DFT results

According to PBE, Ba2Mn2Sb2O [P63/mmc, hexagonal] (-1.5% uniaxial deformation along [0001], cell otherwise fixed) has a magnetic moment of 1.39 μB/atom.
At the r2SCAN level, ordered InP0.8As0.2 [I-4, tetragonal] shows a calculated band gap of 0.83 eV.
According to PBEsol, CuIn3 [Immm, orthorhombic] has a volume of 21.8 Å³/atom.
According to PBE+U, RbLiMnO2 [C2/m, monoclinic] has a volume of 15.1 Å³/atom.
According to PBEsol, zinc-blende SiC (+1% biaxial strain parallel to (001)) (remark: without LO-TO splitting) has a highest zone-center phonon of 779 cm-1. Experimentally, unstrained SiC (3C (zinc blende), F-43m) has a highest zone-centre phonon of 797.5 cm⁻¹ (292 K, FTIR reflectance).
According to PBEsol, zinc-blende Si0.5Ge0.5 (-0.75% biaxial strain parallel to (001)) has a density of 3.974 g/cm³, a mean distance to the nearest neighbour of 2.391 Å, a shortest distance from Si to its first shell of neighbours of 2.391 Å, a longest distance from Si to its first shell of neighbours of 2.391 Å and a strain normal to the (001) plane of 0.559 %.
At the r2SCAN level, K2Zn6O7 [P42/mnm] (+1.5% biaxial strain in the (100) plane) shows a lattice constant c of 3.376 Å, a density of 4.858 g/cm³, a mean distance to the nearest neighbour of 2.047 Å, a shortest distance from O to its first shell of neighbours of 1.872 Å, a longest distance from O to its first shell of neighbours of 2.082 Å and a strain normal to the (100) plane of -1.209 %.
According to PBE+D3(BJ), SnPt2S6 [P-31m] (-1% biaxial strain in the (0001) plane) (remark: without LO-TO splitting) has a highest zone-center phonon of 337 cm-1.
At the SevenNet-l3i5 (machine-learned potential) level, RuPdNi2Si4 [Pm] (remark: doubtful: it relaxed to a cell whose proportions differ from the given one's by over 8%) shows a volume of 13.3 Å³/atom.
According to r2SCAN+SOC, ordered Ti0.5Zr0.5N [P-6m2, hexagonal] has a density of states within about 0.2 eV of the Fermi level of 0.279 states/eV per atom.
According to PBE+SOC, Hf3Nb3Al2C4 [P3m1, trigonal] (P = 8 GPa) has a density of states within about 0.4 eV of the Fermi level of 0.312 states/eV per atom.
According to RPBE, LiGa [Fd-3m] (remark: doubtful) has a density of states within about 0.2 eV of the Fermi level of 0.167 states/eV per atom.
According to EAM (force field), TaWNi6 [P-6m2] has an elastic constant C11 of 198.3 GPa, an elastic constant C12 of 337.4 GPa, an elastic constant C13 of 117.3 GPa, an elastic constant C33 of 341.4 GPa and an elastic constant C44 of 40.00 GPa.
At the LDA level, ZrN [P63/mmc, hexagonal] (-1.5% biaxial strain parallel to (0001), zero out-of-plane strain) shows a density of states within about 0.2 eV of the Fermi level of 0.277 states/eV per atom.
At the optB88-vdW level, ordered In0.25Ga0.75P0.75Sb0.25 [Pmm2, orthorhombic] (+1.2% strain applied along the [100] axis) shows a density of states within about 0.2 eV of the Fermi level of 0.013 states/eV per atom, an energy relative to the unstrained cell of 0.996 meV/atom and a uniaxial stress, positive in tension of 1.090 GPa.
According to PET-OMat-S (machine-learned potential), Hf3Si3N8 [R-3m, rhombohedral] has a formation energy of -1.08 eV/atom.
According to PET-OMat-S (machine-learned potential), Ni5Mg4Ga [P4/m, tetragonal] has a shear modulus (Hill average) of 28.15 GPa, a Young's modulus (Hill average) of 76.95 GPa, an elastic constant C11 of 148.9 GPa, an elastic constant C12 of 46.96 GPa, an elastic constant C13 of 90.91 GPa and an elastic constant C33 of 113.3 GPa.
According to PET-OMAD-S (machine-learned potential), ordered Hf0.5Ti1.5N [Amm2, orthorhombic] has a volume of 12.8 Å³/atom.
According to Stillinger-Weber (force field), ordered Hg0.5Cd0.5Se [P3m1, trigonal] has a volume of 27.9 Å³/atom.
According to rev-vdW-DF2, Mn2Sb2Te5 [P-3m1, trigonal] has a volume of 28.6 Å³/atom.
According to r2SCAN, omega-Ta [P6/mmm] has a density of states within about 0.2 eV of the Fermi level of 0.986 states/eV per atom and a mean Fermi velocity of 4.822 10⁵ m/s.
At the PBE level, RbAu [Pm-3m] (remark: without LO-TO splitting) shows a highest zone-center phonon of 61 cm-1.
At the PBEsol level, AlBAs2 [R3m, rhombohedral] shows a lowest optical phonon at the zone centre (negative if imaginary) of 85.21 cm⁻¹.
According to LDA, MgZn2O3 [Cmc21, orthorhombic] (+4.5% shear, axes [010] and [100]) has a mean distance to the nearest neighbour of 1.946 Å, a shortest distance from O to its first shell of neighbours of 1.943 Å and a longest distance from O to its first shell of neighbours of 1.960 Å.
According to SevenNet-0 (machine-learned potential), LaCaBi [I4/mmm, tetragonal] has a bulk modulus of 33 GPa.
According to PBEsol, Pb2SnSSe2 [Immm] (+0.75% uniaxial strain along [100]) has a lattice constant a of 4.254 Å, a lattice constant b of 6.000 Å, a lattice constant c of 12.65 Å, a density of 7.438 g/cm³, a mean distance to the nearest neighbour of 2.959 Å and a shortest distance from Se to its first shell of neighbours of 2.971 Å.
According to r2SCAN, GdFe4Al8 [I4/mmm, tetragonal] (-2.4% biaxial strain parallel to (001), zero out-of-plane strain) has a magnetic moment of 1.03 μB/atom.
At the SevenNet-0+D3(BJ) (machine-learned potential) level, ordered In0.5Al1.5O3 [R3, rhombohedral] (+1.5% biaxial strain parallel to (11-20)) shows a volume of 9.7 Å³/atom.
At the PBE level, Mn2CuNiIn8 [P422] shows a density of 7.856 g/cm³, a mean distance to the nearest neighbour of 2.766 Å, a lattice constant a of 6.530 Å, a lattice constant c of 5.703 Å and a mean distance from the Ni site to its 10 nearest neighbours of 2.775 Å.
At the PBE0@PBE level, ZnSn2O5 [Cmcm, orthorhombic] shows a calculated band gap of 3.20 eV.
According to PBE, Cs2PtCl6 [Fm-3m, cubic] (-1.5% strain applied along the [001] axis) has an energy relative to the unstrained cell of 0.251 meV/atom and a uniaxial stress, positive in tension of -0.161 GPa.
According to r2SCAN, ordered Hf0.5Zr0.5O2 [Pc, monoclinic] (-2.4% biaxial strain parallel to (001)) has a longest distance from O to its first shell of neighbours of 2.221 Å and a strain normal to the (001) plane of 1.644 %.